{"formula": "Mg3ZnO4", "sg": "C2/m", "case": "+0.8% biaxial strain in the (010) plane", "xc": "PBEsol", "calculated band gap [eV]": 3.1}
{"formula": "Na2MgZrSe4", "sg": "P2/m", "xc": "r²SCAN", "effective mass of electrons [m_0]": 0.52}
{"formula": "zincite (zinc oxide)", "case": "biaxial ε∥ = -3%, (10-10) plane", "xc": "PBEsol+U", "total energy per atom referenced to zero strain [meV/atom]": 13.91, "avg. in-plane stress (+ = tension) [GPa]": -6.472}
{"formula": "InAlAsBi", "sg": "P-4m2", "xc": "SCAN", "calculated band gap [eV]": 0.0}
{"formula": "Ti3Mo3IrCu", "sg": "R3", "xc": "HSE06", "V/N [Å³ per atom]": 15}
{"formula": "CoAg3C6As6", "sg": "P-31m", "xc": "PBEsol", "remark": "doubtful", "average ε∞": 11.93, "n∞ (orientational average)": 3.455}
{"formula": "Ti4ZnInO2", "sg": "P-6m2", "case": "+2.4% (10-10) biaxial strain, out-of-plane dimension fixed", "xc": "r²SCAN", "remark": "without LO-TO splitting", "highest optical phonon frequency at Γ [cm-1]": 451}
{"formula": "CoTe (cobalt(II) telluride)", "sg": "P63/mmc", "xc": "PBEsol", "remark": "without LO-TO splitting", "highest optical phonon frequency at Γ [cm-1]": 246}
{"formula": "D022 VAl3", "sg": "I4/mmm", "case": "+1.6% uniaxial strain along [100]", "xc": "LDA", "remark": "without LO-TO splitting", "highest optical phonon frequency at Γ [cm-1]": 396}
{"formula": "C15 NbCr2", "sg": "Fd-3m", "xc": "HISS", "V/N [Å³ per atom]": 13, "experiment": "volume 14.13 Å³/atom (diffraction)"}
{"formula": "BaCuAuF6", "sg": "C2", "xc": "r²SCAN", "remark": "without LO-TO splitting", "highest optical phonon frequency at Γ [cm-1]": 551}
{"formula": "paramontroseite vanadium dioxide", "case": "biaxial ε∥ = +2.4%, (010) plane", "xc": "PBEsol+U", "net spin moment [Bohr magnetons per atom]": 0.3}
{"formula": "RuNi3Si8", "sg": "Pm-3m", "case": "biaxial ε∥ = +0.8%, (001) plane", "xc": "PBEsol", "V/N [Å³ per atom]": 14}
{"formula": "Cd5Cu", "sg": "P4/mmm", "xc": "optB88-vdW", "V/N [Å³ per atom]": 21}
{"formula": "HfSe2IBr", "sg": "C2", "xc": "BEEF-vdW", "calculated band gap [eV]": 1.4}
{"formula": "MnIr2", "sg": "Cmmm", "xc": "PBEsol", "electronic density of states near the Fermi level (within about 0.2 eV) [states/eV per atom]": 1.013, "spin polarization P close to the Fermi level [%]": 8.69, "Voigt–Reuss–Hill shear modulus [GPa]": 186.0, "VRH Young's modulus [GPa]": 425.1, "max. atomic spin moment ms [μ_B]": 2.121, "Poisson's ratio (Hill)": 0.143}
{"formula": "B19 TiPd", "sg": "Pmma", "xc": "HISS", "wavenumber of the lowest-lying optical phonon at the Brillouin zone centre (negative if imaginary) [cm-1]": 78.98}
{"formula": "Ir2PtCuAl2", "sg": "C2", "xc": "PBEsol", "ΔHf [eV per atom]": -0.5}
{"formula": "Rb2PdAsP", "sg": "P21/m", "xc": "rMS-RPBEl", "effective mass of electrons [m_0]": 0.99}
{"formula": "ordered Hf0.75Zr0.25GeSb", "sg": "I4mm", "case": "at 4 GPa", "xc": "HISS", "V/N [Å³ per atom]": 20}
{"formula": "HfZr2S2Se2Te2", "sg": "Cm", "case": "biaxial ε∥ = -1.2%, (001) plane", "xc": "HSE06+D3(BJ)", "electronic density of states near the Fermi level (within about 0.2 eV) [states/eV per atom]": 0.063}
{"formula": "VAu", "sg": "P4/nmm", "case": "at 8 GPa", "xc": "PBEsol", "remark": "without LO-TO splitting", "highest optical phonon frequency at Γ [cm-1]": 236}
{"formula": "BaCdAu2Ga", "sg": "I-4m2", "xc": "r2SCAN+D3(BJ)-ATM+SOC", "calculated band gap [eV]": 0.0}
{"formula": "ZnSn3O4", "sg": "Pmm2", "xc": "HSE06", "remark": "doubtful: it includes the strain energy of another functional's geometry", "ΔHf [eV per atom]": -1.2}